1. Mo<sub>2</sub>Re<sub>2</sub>S<sub>5</sub>Se<sub>3</sub> (Pm, no. 6): PBE+D3(BJ) density of states within about 0.4 eV of the Fermi level 0.428 states/eV per atom
2. Ge (P63/mmc): WC density of states within about 0.2 eV of the Fermi level 0.444 states/eV per atom
3. Si2CSn (Pmm2): PBE energy of formation 0.51 eV/atom
4. D023 zirconium trialuminide: PET-OMat-S (machine-learned potential) bulk modulus 100 GPa
5. SnNb<sub>2</sub>Se<sub>6</sub>, free-standing 2D crystal: PBE work function 5.12 eV
6. InGaPSb (R3m, no. 160): PBE+D3(BJ) (remark: without LO-TO splitting) top optical phonon 331 cm-1
7. MnVAsP (P3m1, no. 156), under an applied pressure of 1.5 GPa: PBEsol net moment 0.38 μB/atom
8. Ba<sub>2</sub>TaRuO<sub>6</sub> (P4/mmm, no. 123), under uniaxial strain of -2% in the [100] direction: r2SCAN density of states within about 0.2 eV of the Fermi level 0.194 states/eV per atom, spin polarisation near the Fermi level -77.81 %, largest spin moment on one atom 0.809 μB, energy relative to the unstrained cell 5.283 meV/atom, uniaxial stress, positive in tension -5.952 GPa
9. NaYF<sub>4</sub> (sodium yttrium tetrafluoride) (R-3m, no. 166), uniaxial ε_[0001] = +1.5%, ε<sub>⊥</sub> = 0: GW (G₀W₀@PBE) calculated smallest direct gap 10.14 eV
10. ZrTaNb<sub>4</sub>N<sub>6</sub> (C2/m, no. 12): r²SCAN+rVV10 calculated band gap 0.00 eV
11. L12 Pt<sub>3</sub>Ga: PET-OMAD-S (machine-learned potential) energy of formation -0.45 eV/atom; vs experimental value: formation enthalpy = -0.428 eV/atom (powder, direct synthesis calorimetry at 1373 K)
12. CoFe (C2/m, no. 12): PW91 energy of formation -0.04 eV/atom